Computed values

| compound | space group | system | functional | remark | result | experimental value |
|---|---|---|---|---|---|---|
| L10 CoPt | - | - | r²SCAN | - | magnetization M 1.24 μB per atom | net moment = 1.2 μB/atom |
| AgTaO3 | Pm-3m | -2% biaxial strain in the (001) plane | DFT-LDA | doubtful | direction-averaged hole mass mh (harmonic mean) 1.496 m₀ | - |
| YGaO3 | C2/m | - | GGA-PBE | - | average volume per atom 13.0 Å3/atom | - |
| elemental tin | P63/mmc, no. 194 | - | GGA-PBEsol | doubtful | electronic density of states near the Fermi level (within about 0.2 eV) 0.064 states/eV per atom | - |